Calculated properties

Calculations on α-disodium disulfide with HSE06@PBE yield a calculated E_g (direct) of 2.864 eV.
With optB88-vdW, we obtain for ordered In0.5Ga0.5S0.5Se0.5 (space group R3m) a calculated E_g (direct) of 0.548 eV.
Calculations on ordered Ba0.5Sr0.5Zr0.5Ti0.5O3 (space group Pmm2) with GGA-PBE yield a calculated E_g (direct) of 2.415 eV.
With GGA-PBE, we obtain for GeO6PbZn2 (space group R3) a calculated E_g (direct) of 0.399 eV.
With SCAN, we obtain for In5GaP6 (space group P3m1) (-1.5% uniaxial strain along [0001]) a calculated E_g (direct) of 0.798 eV.
Calculations on Zn5S4Se (space group R3m) with GGA-PBE yield a calculated E_g (direct) of 1.465 eV.
Calculations on Ba2O6SnTi (space group Fm-3m) (ε_biax = -2% in the (001) plane) with DFT-LDA yield a calculated E_g (direct) of 2.855 eV.
Calculations on NaMgAlS3 (space group C2/c) with GGA-PBE yield a calculated E_g (direct) of 2.207 eV.
Calculations on HgMg5STe5 (space group Cm) with GLLB-SC yield a calculated E_g (direct) of 2.614 eV.
With HSE06@PBE, we obtain for Al5InP6 (space group Cm) a calculated E_g (direct) of 2.597 eV.
When unstrained TaNO (P21/c) is measured, the smallest direct gap is 2.67 eV (powder, optical). With GGA-PBE, we obtain for beta-TaNO (space group P21/c) (-4.5% biaxial strain in the (001) plane) a calculated E_g (direct) of 1.700 eV.
With GLLB-SC, we obtain for ordered Sc0.5In0.5N (space group R-3m) (ε_biax = -0.75% in the (0001) plane) a calculated E_g (direct) of 4.026 eV.
Calculations on CdTe6Zn5 (space group P3m1) with r2SCAN meta-GGA yield a calculated E_g (direct) of 1.480 eV.
Calculations on In2GaScN4 (space group P3m1) with GGA-PBE yield a calculated E_g (direct) of 0.987 eV.
As measured, unstrained TiO2 (rutile, P42/mnm) has a smallest direct gap of 3.2 eV. With GW (G0W0 from PBE), we obtain for rutile titanium(IV) oxide (ε = -2.4% along [001], all other strain components zero) a calculated E_g (direct) of 3.203 eV.
With HSE06@PBE, we obtain for ordered Zn0.5Cd0.5Ga0.5Al1.5O4 (space group R3m) (ε_biax = -0.75% in the (0001) plane) a calculated E_g (direct) of 4.587 eV.
With PBE0@PBE, we obtain for HfSSe (space group R3m) a calculated E_g (direct) of 2.503 eV.
Calculations on anti-K2NiF4-type Ca4OSb2 with HSE06 hybrid DFT yield a calculated E_g (direct) of 1.915 eV.
With HSE06@PBE, we obtain for ordered Cs0.5Rb0.5Cl4 (space group Pc) (ε_biax = -0.75% in the (100) plane) a calculated E_g (direct) of 3.850 eV.
Calculations on CdHg3MgTe6Zn (space group P1) (+1.2% [010] uniaxial strain) with DFT-LDA (remark: doubtful: the gap is so narrow that the bands may be crossed or inverted) yield a calculated E_g (direct) of 0.136 eV.
With HSE06@PBE, we obtain for ordered Mg0.5Zn0.5Te (space group Cm) a calculated E_g (direct) of 2.408 eV.
Experimentally, GaInO3 (C2/m) has a band gap of 3.3 eV (β-Ga2O3 type, approximate). Calculations on GaInO3 (space group C2/m) with HSE06 hybrid DFT yield a calculated E_g (direct) of 3.112 eV.
Calculations on ordered Ba0.5Ca0.5TiO3 (space group Imm2) (ε_biax = +2% in the (001) plane) with DFT-LDA yield a calculated E_g (direct) of 2.110 eV.
Calculations on tetragonal PbTiO3 (space group P4mm) with GGA-PBE (remark: doubtful: it relaxed to a cell whose proportions differ from the given one's by over 8%) yield a calculated E_g (direct) of 2.865 eV.
Calculations on zinc blende magnesium monosulfide (+1.5% [111] uniaxial strain) with PBE+D3(BJ) yield a calculated E_g (direct) of 3.483 eV.
Calculations on Al2TaNbO8 (space group Cm) (-4.5% uniaxial strain along [010], other dimensions held) with GGA-PBEsol yield a calculated E_g (direct) of 3.973 eV.
Calculations on PbS3Si (space group R3c) (+1% [0001] uniaxial strain) with HSE06 hybrid DFT yield a calculated E_g (direct) of 2.139 eV.
Measurements on GaP0.5As0.5 (alloy, F-43m) find a smallest direct gap of 2.04 eV (polycrystal, 1e+17 carriers per cm³, 300 K, electroreflectance). With GGA-PBEsol, we obtain for CuPt-ordered GaP0.5As0.5 a calculated E_g (direct) of 0.955 eV.
Calculations on InO3Sc (space group P6_3/mmc) (in the InGaO3 lattice) with GGA-PBE yield a calculated E_g (direct) of 3.092 eV.
Experimentally, SrHfO3 (Pnma) has a band gap of 6.1 eV (film, spectroscopic ellipsometry). Calculations on cubic perovskite strontium hafnium oxide with HSE06@PBE yield a calculated E_g (direct) of 5.876 eV.
Calculations on HfO4Sn (space group Cmmm) (ε_biax = -0.8% in the (100) plane) with GW (G0W0 from PBE) yield a calculated E_g (direct) of 3.800 eV.
With DFT-LDA, we obtain for MoSeS (space group C2/m) a calculated E_g (direct) of 1.333 eV.